Computed values

compound; symmetry; case; method; average volume per atom [Å^3/atom]; observed
CoMoN2; P63/mmc, no. 194; -; LDA; 9.1; -
Mo2IrNi; P4/mmm, no. 123; -; rMS-RPBEl; 13.8; -
Mg3HgTe4; P-43m, no. 215; pressurized to 2 GPa; WC; 32.2; -
Si6CSn2Ge3; C2, no. 5; -; SevenNet-0 (machine-learned potential); 20.9; -
SrSe2; C2/c, no. 15; -; AM05; 28.7; -
SiGe3O8; P-4; +2.4% biaxial strain in the (001) plane; PBEsol; 16.2; -
ScInN2; Pmmn, no. 59; pressurized to 4 GPa; PET-OMAD-S (machine-learned potential); 11.6; -
SrBi2S4; R-3m; -; r2SCAN+rVV10+SOC; 26.5; -
NaYSeTe; I212121, no. 24; biaxially strained by +1.6% in the (001) plane; PET-MAD-S 1.6 (machine-learned potential); 33.6; -
Pb4As2ClBr; P2/m; -; vdW-DF3-opt1; 29.3; -
PdIn2; Fm-3m, no. 225; -; LDA; 20.6; -
CrB-type YSi; Cmcm; -4.5% uniaxial strain along [010]; PBEsol; 20.4; -
InAl2P2Sb; I-4m2; at 2 GPa; PBEsol; 24.1; -
B2NP; I-42d, no. 122; +1% [100] uniaxial strain; GFN1-xTB (tight binding); 8.7; -
Ta2Mn; P21/m, no. 11; -; MS-B86bl; 15.4; -
BaSb2B2O7; R32; -; r2SCAN; 13.8; -
Ba2PbF6; Immm, no. 71; biaxially strained by -0.8% in the (010) plane; r2SCAN+SOC; 18.8; -
BiAsTe2S; P2/m, no. 10; -; rVV10; 30.1; -
gallium orthovanadate; I-4, no. 82; pressurized to 4 GPa; GAM; 15.0; -
HfTaMo2; Fm-3m, no. 225; -; LDA; 16.5; -
Au2CaSiS4; Pmn21, no. 31; -; vdW-DF2; 25.9; -
α-Al4SiC4; -; +1% [1-100] uniaxial strain; HSE06; 11.2; unstrained Al4SiC4 (P63mc): volume 11.20 Å³/atom (298 K, diffraction)
Ti2WAl3; P2/m, no. 10; -; PBEsol; 15.4; -
Hg2Zn2Se3Te; Cm, no. 8; biaxially strained by -2.4% in the (001) plane; PET-MAD-S 1.6 (machine-learned potential); 26.9; -
BaCaBO3F; P-6, no. 174; -; r2SCAN; 14.9; -
Sr3Cu2AgAs3; R32, no. 155; -; BEEF-vdW; 24.5; -
Sr2Ga2Si2PN5; P1, no. 1; -; r2SCAN+SOC; 14.2; -
VRh2Ga; Fm-3m; -; PET-OMat-S (machine-learned potential); 14.0; -
9R-BaRuO3; R-3m; -; BEEF-vdW; 14.3; volume 13.78 Å³/atom (diffraction)
ZrAuAl; P63/mmc, no. 194; -1.5% [11-20] uniaxial strain; r2SCAN; 18.3; -
A15 Nb3Ge; Pm-3n; -1.5% uniaxial strain along [110]; r2SCAN+SOC; 17.0; unstrained Nb3Ge (Pm-3n): volume 17.25 Å³/atom (diffraction)
TaNbAgNi; P4mm, no. 99; -; AM05; 15.6; -